According to MS2, CdZnSe2 in P-4m2 has a mean atomic volume of 25.5 Å^3/atom.

According to RPBE, CdHgSe2 in P3m1 (remark: doubtful: the gap is so narrow that the bands may be crossed or inverted) has a calculated direct band gap of 0.071 eV.

At the PBEsol level, barium fluoride (BaF2) in Fm-3m (in the PbF2 lattice) shows a conduction-band effective mass of 0.47 m_0.

According to PBEsol, IrAl3 in P6_3/mmc has a density of states within about 0.2 eV of the Fermi energy of 0.241 states/eV per atom.

When unstrained CdSe (sphalerite, F-43m) is measured, the band gap is 1.7 eV (300 K, direct). At the HSE06@PBE level, zinc-blende CdSe in F-43m (+1.6% biaxial strain in the (001) plane, other dimensions held) shows a calculated direct band gap of 1.262 eV.

At the r2SCAN level, WMoC in P3m1 (in the HfMoC lattice) shows a room-temperature resistivity of 29.2 uOhm cm.

At the optB88-vdW level, fcc iridium shows a density of states within about 0.2 eV of the Fermi energy of 0.959 states/eV per atom and a Fermi velocity averaged over the Fermi surface of 7.639 10⁵ m/s.

Experiment gives TiB2 (P6/mmm) a = 3.031, c = 3.238 Å (diffraction) and a density of 4520 kg/m³ (hexagonal). At the PBEsol level, AlB2-type TiB2 in P6/mmm shows a cell parameter a of 3.019 Å, a cell length c of 3.185 Å, a density of 4.589 g/cm³, an avg. NN distance rNN of 1.949 Å and an avg. distance from Ti to its 12 NNs of 2.361 Å.